formula, symmetry, functional, remark, formation enthalpy [eV per atom], experimental value
ordered Mo0.5W0.5Co2Ni, Cmmm, rev-vdW-DF2, -, -0.06, -
Po2Bi2S, R-3m, r²SCAN+D3(BJ), -, -0.28, -
Ga4Al2AsSb5, C2, r²SCAN+D3(BJ)-ATM, doubtful: it includes the strain energy of another functional's geometry, -0.26, -
In6Ga2PtO8, Fm-3m, HSE06, -, -1.53, -
Ti3Sn, Cmcm, MACE-MPA-0 (machine-learned potential), -, -0.31, -
Rb2NiH4, I4/mmm, GAM, -, -0.05, -
ScNi4Au, F-43m, LDA, doubtful: it includes the strain energy of another functional's geometry, -0.43, -
Sr4Ag2Cu2BiAs3, Imm2, PET-OMat-S (machine-learned potential), -, -0.68, -
CsAgPbF6, P312, r²SCAN+rVV10, -, -2.17, -
Pt2NiSi4, R-3m, r²SCAN+rVV10, -, -0.47, -
CeRu4Sn6, I-42m, SevenNet-0 (machine-learned potential), -, -0.37, -
VTa2NbC4, R-3m, PBEsol, -, -0.61, -
YGaGe, P3m1, SevenNet-l3i5 (machine-learned potential), -, -0.63, -
ordered BeGeP0.5Sb0.5As, C2, GAM, -, 0.14, -
UNi5, F-43m, rVV10, -, -0.31, "formation enthalpy -237.2 kJ/mol, or -0.4098 eV/atom (295 K, solution calorimetry in liquid aluminium)"
NbPtGe, Pnma, r²SCAN+SOC, doubtful: it includes the strain energy of another functional's geometry, -0.57, -
Cs2PbSn2Te4, C2/m, PET-MAD-S 1.6 (machine-learned potential), -, -0.74, -
Hf2AlGe4, P-4m2, PET-OMat-S (machine-learned potential), -, -0.31, -
Rh2AgSi, P4/mmm, r²SCAN+SOC, doubtful: it includes the strain energy of another functional's geometry, -0.48, -
Fe8Pt2NiPd, C2/m, r2SCAN, doubtful: it includes the strain energy of another functional's geometry, -0.09, -
ordered Cd0.5Hg0.5Se0.25Te0.75, Pm, r2SCAN, -, -0.39, -
NbMo3Co3, P-6m2, LDA, doubtful: it includes the strain energy of another functional's geometry, -0.08, -
Hf2ZrPd4Si4, Immm, WC, doubtful: it includes the strain energy of another functional's geometry, -0.93, -
ZnCd5SnO8, Immm, HSE06, -, -1.22, -